At the HSE06 level, a (0001) film of MgTiO3 (about 9 Å thick, with Sn for the outermost Ti) shows an IP of 6.6 eV. According to r2SCAN, the (100) surface of YAl4N5 (C2/m) (17.4 Å film) has an IP of 5.5 eV. According to HSE06, a (001) slab of TiGe₂O₆ (C2) (17.3 Å thick layer) has an IP of 9.6 eV. According to PBEsol, a (100) slab of lautite (CuAsS) (11.3 Å thick layer) has an IP of 4.4 eV. At the PBE+D3(BJ) level, a 2D form of hafnium disulfide (P6₃/mmc) (1 monolayer) shows an IP of 6.9 eV. At the r²SCAN+rVV10 level, a 2D form of Tl₂Ti₂AsPSe₁₀ (Cm) (1 monolayer) shows an IP of 5.9 eV. At the r²SCAN+D3(BJ) level, a (100) slab of KLaHf₂O₆ (potassium lanthanum hafnium oxide) (I4̄2m) (8.5 Å thick layer) shows an IP of 6.1 eV. According to PBEsol, a (11-20) film of MgCdS2 (about 8 Å thick ({110} on the underlying cubic axes), with Te for the outermost S) has an IP of 5.1 eV. According to PBE0@PBE, a sheet of InGaSe2 (R3m) (4 layers) (remark: doubtful) has an IP of 5.6 eV. At the PBEsol level, the (100) surface of Cd2ZnTe3 (Imm2) (8.9 Å film) shows an IP of 5.3 eV. At the PBE level, a (110) slab of gallium phosphide (11.7 Å thick layer) shows an IP of 5.3 eV. In experiments on it, the ionisation energy is 6.01 eV ((110) face). According to AM05, the (110) surface of 3C-SiC (F-43m) (15.4 Å film, hydrogen-capped) has an IP of 5.0 eV. At the PBE level, a 2D form of InGaO₂ (indium gallium oxide) (remark: doubtful) shows an IP of 7.3 eV. At the r2SCAN level, the (100) surface of Cd3SSeTe (Imm2) (4.4 Å film) shows an IP of 5.6 eV. At the LDA level, a 2D form of 2H-tungsten disulfide (P6₃/mmc) (3-layer slab) shows an IP of 5.5 eV. As measured, WS2 (R3m) has an ionisation energy of 5.74 eV (film, 1 layer). According to PBEsol, a (100) slab of Si₂CGe (Pmn2₁) (8.5 Å thick layer) has an IP of 4.8 eV. At the r²SCAN+rVV10 level, a neutral Te vacancy (site 5 of 6) in a sheet of Bi₃SbTe₆ (simulation box of 20 atoms) (remark: doubtful) shows an IP of 4.8 eV. According to PBEsol, a (010) slab of Al₂B₂N₃P (Cm) (4.0 Å thick layer) has an IP of 5.0 eV. According to PBE, the (100) surface of TiGeO4 (Pmn21) (5.8 Å film) has an IP of 7.9 eV. At the RPBE level, a (010) slab of tantalum pentoxide (Cmmm) (13.0 Å thick layer) shows an IP of 5.4 eV. According to PBE, the (100) surface of ZrO2 (Pca21) (5.3 Å film) has an IP of 7.4 eV. According to WC, a (110) slab of strontiofluorite (strontium fluoride) (10.2 Å thick layer) has an IP of 6.1 eV. Experimentally, SrF2 (Fm-3m) has an ionisation energy of 10.96 eV (printed as work function, Fermi energy plus half the gap). At the HSE06 level, a (112̄0) slab of SnGeSeTe (R3m) (4.2 Å thick layer) shows an IP of 5.2 eV. According to HSE06@PBE, a (101̄0) slab of BaCP₂ (R3̄m) (4.5 Å thick layer) has an IP of 4.7 eV. According to PBE+D3, a 2D form of α-magnesium chloride (2-layer slab) has an IP of 8.2 eV. According to rVV10, a 2D form of Ge₂SSe (Pmc2₁) (4-layer slab) (remark: doubtful) has an IP of 4.6 eV. Measurements on Ge2SSe (alloy, Pnma) find an ionisation energy of 5.6 eV (XPS). At the PBE level, a (112̄0) slab of Li₂ClI (R3̄m) (4.0 Å thick layer) shows an IP of 6.5 eV. At the PBE level, a (112̄0) slab of NaScSTe (R3m) (6.0 Å thick layer) shows an IP of 4.6 eV. At the LDA level, a (010) slab of AlGa₃As₄ (aluminum gallium arsenide) (Cm) (9.9 Å thick layer) shows an IP of 5.4 eV. According to r2SCAN, the (10-10) surface of wurtzite ZnS (P63mc) (6.6 Å film) has an IP of 6.2 eV. When ZnS (phase not stated) is measured, the ionisation energy is 7.5 eV. According to r2SCAN, a (001) slab of HfSnO₄ (hafnium tin oxide) (P2₁/c) (10.7 Å thick layer) has an IP of 7.0 eV. At the PBEsol level, the (11-20) surface of GaBAs2 (R3m) (3.7 Å film) shows an IP of 5.5 eV.